TaPtS$_{4}$ (space group P2/m)
functional: r2SCAN+rVV10
volume per atom: 20.0 Å3/atom

Ti$_{2}$Se$_{3}$ (space group P2$_{1}$/m)
functional: MACE-MPA-0 (machine-learned potential)
remark: without LO-TO splitting
highest phonon wavenumber at q = 0 (without LO–TO splitting): 265 cm^-1

wolframite-type InVO$_{4}$ (space group P2/c)
functional: HLE17
m$_{h}$* (harmonic average over directions): 1.409 m_e

Ga$_{2}$Al$_{3}$InN$_{6}$ (space group P1)
functional: r²SCAN
remark: doubtful: it includes the strain energy of another functional's geometry
enthalpy of formation: -1.05 eV atom⁻¹

In$_{4}$Ga$_{2}$Se$_{5}$S (space group P3m1)
functional: HSE06+D3
volume per atom: 27.7 Å3/atom

ZnGa3 (space group P4/mmm), +0.5% uniaxial strain along [110]
functional: r²SCAN
lattice parameter along the a axis: 2.757 Å
lattice constant c: 8.930 Å
D$_{calc}$: 6.718 g/cm3
avg. NN distance r$_{NN}$: 2.757 Å
d$_{min}$(Zn–first shell): 2.757 Å
longest center-to-vertex distance in the Zn coordination polyhedron: 2.855 Å

MgVO$_{3}$ (space group Cmcm), biaxially strained by -2% in the (010) plane
functional: rSCAN
magnetic moment per atom: 0.20 μ_B/atom

C$_{6}$H$_{2}$Br$_{2}$N$_{2}$O (space group P2$_{1}$2$_{1}$2$_{1}$), at 3 GPa
functional: rVV10
volume per atom: 12.1 Å3/atom
measured: C6H2Br2N2O (P212121) at ambient pressure: volume = 13.87 Å³/atom (200 K, diffraction)

CsLi$_{2}$Br$_{3}$ (space group P$\bar{4}$m2)
functional: r²SCAN
electron effective mass m*: 0.37 m_e

K3Ag3SbAs (space group R3m), at 3 GPa
functional: HISS
computed minimum direct band gap: 1.744 eV
median of the optical transition energies: 3.758 eV

Ni$_{3}$AgSn$_{2}$Sb (space group Cm), biaxially strained by -1.5% in the (100) plane
functional: HSE06
computed bandgap energy: 0.00 eV

Ba2BiSbO6 (space group C2/m)
functional: SevenNet-l3i5 (machine-learned potential)
volume per atom: 16.2 Å3/atom
measured: volume = 15.54 Å³/atom (diffraction)